Q: What does DFT-PBEsol give for RbCs3Br2I2 [#166]?
A: The calculated band gap is 3.81 eV.

Task: estimate the DFT-PBEsol result for NaLi5Sb2 [P3m1].
Answer: volume 21.0 Å³/atom

Task: estimate the PBE+D3(BJ) result for the Mg_{Bi} defect in TaBiSe4 [#187] (-1.5% biaxial strain in the (0001) plane, 1/4 doping).
Answer: lattice constant a 3.503 Å, lattice constant c 13.25 Å, mean distance from the doped site to its 6 nearest neighbours 2.656 Å and change in volume per atom -0.344 %

Task: estimate the DFT-r2SCAN result for the Cl_{N} defect in Al6C3N2 [#166] (1 of 6 replaced) (remark: doubtful: it includes the strain energy of another functional's geometry).
Answer: substitution energy 4.47 eV

Task: estimate the SevenNet-0 (machine-learned potential) result for SnZrBa2O6 [#123].
Answer: shear modulus (Hill average) 84.95 GPa, Young's modulus (Hill average) 213.5 GPa and highest zone-centre vibration of the computed cell 708.0 cm⁻¹

Task: estimate the SevenNet-0 (machine-learned potential) result for alpha-molybdenum monoboride.
Answer: volume 10.5 Å³/atom
Experiment gives MoB (I41/amd) a volume of 10.23 Å³/atom (diffraction).

Task: estimate the DFT-r2SCAN result for a neutral La interstitial in La4Sb3 [I-43d] (28-atom cell).
Answer: density of states within about 0.4 eV of the Fermi level 0.875 states/eV per atom

Q: What does PBE+D3(BJ) give for a two-dimensional crystal of alpha-tin(II) oxide [#129] (5 layers thick)?
A: The electron affinity is 4.00 eV.
When SnO (P4/nmm) is measured, the electron affinity is 3.8 eV (printed film about 4 nm thick, UPS).

Task: estimate the DFT-PBEsol result for the (11-20) surface of ZrMoN2 [P-6m2] (8.9 Å film).
Answer: work function 3.77 eV

Task: estimate the DFT-PBE result for the (010) surface plane of Al2Ni3Be [#65] (18.0-Å-thick slab).
Answer: work function 4.63 eV

Task: estimate the DFT-r2SCAN result for the neutral Bi_{Se} defect (site 2 of 4) in a sheet of BiSb3Se4Te2 (20-atom simulation cell) (remark: doubtful).
Answer: work function 5.00 eV

Q: What does AM05 give for BiNaSSe [#160]?
A: The calculated band gap is 1.25 eV.

Q: What does PET-MAD-S 1.6 (machine-learned potential) give for the (101) surface plane of CuAl2-type In2Ag (10.8-Å-thick slab)?
A: The surface energy is 0.56 J/m2.

Task: estimate the DFT-PBE result for the P_{C} defect in rocksalt tantalum(IV) carbide [#225] (1 of 16 replaced).
Answer: density of states within about 0.4 eV of the Fermi level 0.299 states/eV per atom

Q: What does DFT-PBE give for the (11-20) surface of rhombohedral Sb [R-3m] (6.6 Å film)?
A: The surface energy is 0.40 J/m2.

Q: What does DFT-PBEsol give for the (001) surface of β-SbO2 [C2/c] (3.9 Å film)?
A: The mean distance to the nearest neighbour is 1.942 Å, the distance between the film's outermost nuclei is 2.438 Å and the shortest distance between two atoms is 1.899 Å.